DFT results

According to DFT-r2SCAN, orthorhombic Cu₂HgGeSe₂Te₂ (space group Amm2) (uniaxial strain ∥ [100]: +2.4%) has a V/N of 26 A^3/atom.

At the DFT-PBEsol level, orthorhombic Ca₄PbBi₂O₂ (space group Pmm2) (remark: doubtful: two programs disagree under PBEsol) shows a wavenumber of the lowest-lying optical phonon at the Brillouin zone centre (negative if imaginary) of 36.42 1/cm.

At the CHGNet 0.3.0 (machine-learned potential) level, Cs2PtF6 (space group P-3m1) shows a V/N of 20 A^3/atom.

At the PET-OMat-S (machine-learned potential) level, orthorhombic Pd₂PtNi₅ (space group Cmmm) shows a V/N of 13 A^3/atom.

At the DFT-PBEsol level, La (space group Im-3m) shows a V/N of 35 A^3/atom. Experimentally, La (Fm-3m) has a volume of 37.03 Å³/atom (diffraction).

At the BEEF-vdW level, tetragonal CrMo₂SiN₂ (space group P4mm) shows a density of states N(E) averaged over approximately E_F ± 0.2 eV of 0.518 states/eV per atom.

At the r2SCAN+rVV10 level, orthorhombic Ge₂N₂O (space group Imm2) (+2% (100) biaxial strain) shows an electron band mass of 0.32 mₑ.

At the DFT-HSE06 level, BaSrScNbO6 (space group R3) shows a density ρ of 5.640 g cm⁻³, a ⟨d_NN⟩ of 2.139 angstrom, a cell parameter a of 5.763 angstrom, a unit-cell parameter c of 14.09 angstrom and a mean bond length between the Nb site and its 6 nearest neighbours of 1.982 angstrom.

According to LAK, trigonal MgHg₃Se₃Te (space group P3m1) (+3% (112̄0) biaxial strain) has a strain energy of 11.30 meV atom⁻¹ and a mean in-plane stress σ_∥ (positive = tensile) of 1.929 GPa.

At the DFT-PBEsol level, cubic Sn₃CdS₄ (space group Pm3̄m) shows a V/N of 23 A^3/atom.

At the sX-LDA level, B-Ta₂O₅ (space group C2/c) shows a calculated band gap E_g of 4.3 eV. In the lab, Ta2O5 (phase not stated) shows a band gap of 4.0 eV (n-type).

At the AM05 level, trigonal LiLaPt₂Al₂ (space group P3̄m1) shows a calculated band gap E_g of 0.0 eV.

According to PET-OMat-S (machine-learned potential), hexagonal Gd₂O₃ has a V/N of 14 A^3/atom. As measured, Gd2O3 (Ia-3) has a volume of 15.80 Å³/atom (293 K, diffraction).

According to PET-OMat-S (machine-learned potential), orthorhombic La₂Cu₂AlGa₅ (space group Amm2) (uniaxial strain ∥ [001]: -2.4%) has a strain energy of 2.576 meV atom⁻¹ and a uniaxial stress (+ tensile, − compressive) of -1.744 GPa.

According to MS0, YSe (space group Pm-3m) has a calculated band gap E_g of 0.0 eV. Experimentally, YSe (Fm-3m) has a band gap of 0 eV (a metal, no gap).

According to DFT-HSE06, tetragonal Au₂InBS₄ (space group I4̄) has a calculated direct band gap of 1.354 eV.

At the CAM-B3LYP level, tetragonal BaSr₃Zr₄O₁₂ (space group P4̄2m) shows a calculated band gap E_g of 8.3 eV.

At the rVV10 level, Pb2CdO2I2 (space group C2/m) shows a V/N of 26 A^3/atom.

According to DFT-PBEsol, Nb6GaSn (space group Pm-3) has a V/N of 17 A^3/atom.

At the EAM (force field) level, trigonal PtCu₅Al₄ (space group P3m1) (-3.6% (0001) biaxial strain) shows a V/N of 13 A^3/atom.

According to TM, tetragonal TiMoCo₃Pt₃ (space group P4̄m2) (constrained to the TiMoCo₃Al₃ lattice) has a total magnetic moment per atom of 0.4 μB per atom.

According to DFT-HSE06, monoclinic MnReB₈ (space group P2/m) has a total magnetic moment per atom of 0.2 μB per atom.

According to PET-OMat-S (machine-learned potential), triclinic Fe₂Si₈As₃P₅ (space group P1) (P1-ordered, unlike-pair fraction 47%) has a V/N of 17 A^3/atom.

At the DD-r2SCANH level, C6N6O3 (space group P21) shows a calculated direct band gap of 5.369 eV.

According to DFT-HSE06, cubic TaAu₃ (space group Fm3̄m) has a density of states N(E) averaged over approximately E_F ± 0.2 eV of 0.329 states/eV per atom and an average band velocity magnitude at E_F of 7.057 10⁵ m/s.

At the DFT-r2SCAN level, tetragonal VNi (space group P4/mmm) shows a formation energy of -0.2 eV atom⁻¹.

At the r2SCAN+rVV10 level, triclinic C₄₂H₂₄N₁₆O₂ (space group P1̄) (remark: doubtful: the cell isn't fully relaxed) shows a formation energy of 0.1 eV atom⁻¹.

At the MACE-MPA-0 (machine-learned potential) level, trigonal HfSn₂O₆ (space group P3̄1m) shows a V/N of 12 A^3/atom.

At the DFT-r2SCAN level, cubic Ni₃Ag (space group Pm3̄m) (remark: doubtful) shows a density of states N(E) averaged over approximately E_F ± 0.2 eV of 1.000 states/eV per atom and an average band velocity magnitude at E_F of 3.247 10⁵ m/s.

At the HSE06+D3(BJ) level, monoclinic HfNbSnS₆ (space group Cm) (remark: doubtful: it includes the strain energy of another functional's geometry) shows a formation energy of -1.1 eV atom⁻¹.

At the DFT-PBEsol level, Mg2Hg2S3Se (space group C2/m) shows a density ρ of 6.599 g cm⁻³, a ⟨d_NN⟩ of 2.662 angstrom, a cell parameter a of 6.585 angstrom, a b-axis length of 3.789 angstrom, a unit-cell parameter c of 12.78 angstrom and an angle between the a and c axes of the conventional cell of 99.33 deg.

At the PET-OMat-S (machine-learned potential) level, hexagonal Zr₃Co₂In₃ (space group P6̄2m) shows a stiffness matrix element C44 of 63.73 GPa, a polycrystalline Poisson's ratio ν (Hill average) of 0.285, a longitudinal acoustic velocity (polycrystalline average) of 4.814 km/s, a transverse elastic wave velocity in the polycrystal of 2.639 km/s and a Θ_D (elastic) of 327.7 K.